Computed values

Li8InGa7Te16 [P-4], gap: HSE06 by r2SCAN+rVV10 with the gap of HSE06, with independent particles => thickness for OD 3 at 193 nm 48 nm, film RI at 193 nm 2.05, film k at 193 nm 2.20
ScPt₂Al [No. 194], spin-orbit: if heavy by the Boltzmann equation for a metal (on r2SCAN's electron-phonon coupling, with PBEsol's spin-orbit correction) => intrinsic (phonon-limited) resistivity ρ at 300 K 27.10 μΩ·cm, r2SCAN electron-phonon resistivity at 300 K in the lowest-resistivity direction, including any SOC correction 22.25 μΩ·cm, r2SCAN electrical resistivity anisotropy ratio (max/min, including any SOC correction) 2.16, electron λ_mfp (300 K, r2SCAN, any SOC correction applied) 6.3 nm, r2SCAN Drude scattering time τ of electrons at 300 K, including any SOC correction 9.4 fs, 300 K resistivity of 8-nm-wide square nanowires from r2SCAN, corrected for spin-orbit interaction where applicable 35.6 μΩ·cm
NaSrCl₄ [No. 141] by r²SCAN => unscreened plasma frequency along a 0.07 eV, plasma frequency ωp along b 0.07 eV, Drude plasma frequency for E ∥ c 3.21 eV
Cs₃Fe₂AuAl₂H₁₂ [No. 2] by r2SCAN+rVV10 => average volume per atom 16.4 Å3/atom
ZrTi₂B₄C [No. 166], spin-orbit: if heavy by r²SCAN => 300 K resistivity of 8-nm-wide square nanowires from r2SCAN, corrected for spin-orbit interaction where applicable 34.3 μΩ·cm
Cs₂PbGe [No. 110], (110) surface plane by r²SCAN => specific surface energy 0.22 J/m^2
Ca3BSb [Pm-3m] by r²SCAN => calculated density 3.09 g/cm^3, energy relative to the most stable decomposition products 416 meV per atom, cohesive energy (E_coh) 3.34 eV atom⁻¹, DOS at the Fermi level 0.41 per eV per atom
GeB3 [Imma] by r²SCAN => calculated density 4.10 g/cm^3, energy relative to the most stable decomposition products -15 meV per atom, cohesive energy (E_coh) 5.63 eV atom⁻¹
Ge2Si [P42/ncm] by r2SCANh => formation enthalpy 0.05 eV atom⁻¹
V₂SiB₂O₁₀ [No. 5] by r2SCAN+U => net magnetization 0.00 μB per atom
Y₃CoO [No. 62] by r²SCAN => average volume per atom 19.7 Å3/atom
PbHfS3 [Cmcm] by r2SCAN+rVV10 => compression modulus 63 GPa
CsAlBi₄ [No. 62] by HSE06 => calculated Eg (direct) 0.41 eV
CdSn₃GeTe₄Se [No. 156] by r2SCANh => calculated Eg (direct) 0.51 eV, calculated density 5.96 g/cm^3
SnP2S6 [Cc] by r2SCAN+rVV10 => net magnetization 0.00 μB per atom
ZnCN2 [I-4m2] by r²SCAN => ε_elec from r2SCAN 3.50
Ba2BiAlTe3Se2 [P21/c] by r²SCAN => average volume per atom 35.0 Å3/atom
VZn₂Al [No. 123] by r²SCAN => formation enthalpy -0.20 eV atom⁻¹
Ga₇Hf₈N₈S₂Cl₄ [No. 147], wavelength: 633, thickness: 10 by r2SCAN+rVV10 => a* -4, CIELAB yellow-blue coordinate b* 12, C* (CIE L*C*h) 12, α_sol (flat surface) 35 %, daylight transmittance at a film thickness of 10 nm 77 %, bandwidth of hyperbolic dispersion 2.67 eV
RhSeBr [R3m] by Meep, on r2SCAN with the gap of HSE06 => WGP extinction ratio at 365 nm 35.0 dB, WGP transmittance at 365 nm 63 %
HfZnAl₂ [No. 123] by PBEsol => average volume per atom 16.2 Å3/atom
Ag₂InGaTe₂Se₂ [No. 1] by strained cells' levels (r2SCAN, without spin-orbit coupling) => deformation potential constant for holes 2.6 eV
TiPdPb [No. 62] by PBEsol => net magnetization 0.00 μB per atom
SbAs [No. 186] by r²SCAN => formation enthalpy 0.01 eV atom⁻¹
Li₂Ca₃N₆ [No. 193] by r²SCAN => formation enthalpy -0.56 eV atom⁻¹
HgS [No. 62] by r2SCAN+D4 => average volume per atom 24.9 Å3/atom; vs observed: HgS (F-43m): volume 25.05 Å³/atom (diffraction)
MoNCl [No. 59] by r²SCAN => formation enthalpy -0.72 eV atom⁻¹
LuSc₂TcC₄ [No. 71] by r²SCAN => calculated density 7.06 g/cm^3, cohesive energy (E_coh) 6.65 eV atom⁻¹, DOS at the Fermi level 0.229 per eV per atom
BaLaScZrO₆ [No. 7] by r²SCAN (remark: without LO-TO splitting) => highest phonon wavenumber at q = 0 (without LO–TO splitting) 727 cm^-1
CsScTe2 [R-3m], temperature: 600, bands: hse06, doping: 21 by Boltzmann transport at a constant relaxation time (r2SCAN's bands fitted to HSE06's, with spin-orbit coupling) => n-type Seebeck coefficient S (CRTA, n = 10²¹ cm⁻³, T = 600 K) -87 μV K⁻¹, conductivity mass for n-type doping of 10²¹ cm⁻³ at 600 K 0.67 mₑ, Nv*K* at 600 K for an electron density of 10²¹ cm⁻³ 3.4, doping-optimized n-type power factor at 600 K for a 10 fs scattering time 34.8 μW/(cm K²), maximum n-type power factor along the best axis at 600 K (τ = 10 fs) 45.2 μW/(cm K²), peak σS² along the most favorable axis relative to σS² along the least favorable axis at equal n-type doping (600 K) 3.8
alpha-TiO by r2SCAN+U => phonon mean free path at 50% cumulative lattice thermal conductivity at 300 K (BTE, r2SCAN+U) 64.8 nm, four-phonon contribution to the total scattering rate of heat-carrying phonons at 300 K (BTE, r2SCAN+U) 3.0 %
CsAsOF2 [P212121] by r²SCAN => shear modulus μ 11 GPa, Young's modulus 28 GPa